{"formula": "cubic perovskite BaZrO3", "xc": "DFT-PBE", "polycrystalline Poisson's ratio ν (Hill average)": 0.243, "longitudinal wave velocity of the polycrystalline aggregate [km/s]": 6.704, "polycrystalline transverse sound velocity [km/s]": 3.906, "θD from the mean sound velocity [K]": 521.6, "experimental value": "Poisson's ratio 0.31, Debye temperature 544 K (from elastic constants, ultrasonic pulse echo)"}
{"formula": "Ti4C3N", "sg": "Pm-3m", "case": "with the lattice vectors of Hf4C3N", "xc": "DFT-PBE", "polycrystalline Poisson's ratio ν (Hill average)": 0.122, "longitudinal wave velocity of the polycrystalline aggregate [km/s]": 7.424, "polycrystalline transverse sound velocity [km/s]": 4.872, "θD from the mean sound velocity [K]": 688.0}